1. quartz (SiO2) (space group P3121): PET-MAD-S 1.6 (machine-learned potential) mean lattice thermal conductivity at 300 K 6.137 W/(m K), lattice thermal conductivity across the c axis at 300 K 4.707 W/(m K), lattice thermal conductivity along the c axis at 300 K 8.998 W/(m K), mean lattice thermal conductivity at 300 K with a single isotope of each element 6.151 W/(m K); vs expt.: thermal conductivity 7.6 W/(m K) (quartz, 293 K), thermal conductivity 6 W/(m K) (low quartz, single crystal, in the basal plane, 298 K), thermal conductivity 10 W/(m K) (quartz, single crystal, along c, 300 K)
2. GaAl2P2As (space group P3m1), +3% (0001) biaxial strain: PET-MAD-S 1.6 (machine-learned potential) mean lattice thermal conductivity at 300 K 34.31 W/(m K), lattice thermal conductivity across the c axis at 300 K 38.14 W/(m K), lattice thermal conductivity along the c axis at 300 K 26.66 W/(m K), mean lattice thermal conductivity at 300 K with a single isotope of each element 34.80 W/(m K)
3. wurtzite CdS (space group P63mc): PET-OMat-S (machine-learned potential) mean lattice thermal conductivity at 300 K 14.89 W/(m K), lattice thermal conductivity across the c axis at 300 K 14.51 W/(m K), lattice thermal conductivity along the c axis at 300 K 15.66 W/(m K), mean lattice thermal conductivity at 300 K with a single isotope of each element 15.61 W/(m K); vs expt.: thermal conductivity 0.16 W/(cm K) (wurtzite, 298 K), thermal conductivity 14 W/(m K) (greenockite, in the basal plane), thermal conductivity 16 W/(m K) (greenockite, along c)
4. zincblende CdTe (space group F-43m), uniaxial strain ∥ [111]: -1%: GGA-PBEsol (remark: doubtful) mean lattice thermal conductivity at 300 K 6.209 W/(m K), mean lattice thermal conductivity at 300 K with a single isotope of each element 6.365 W/(m K); vs expt.: unstrained CdTe (F-43m): thermal conductivity 7.5 W/(m K) (300 K)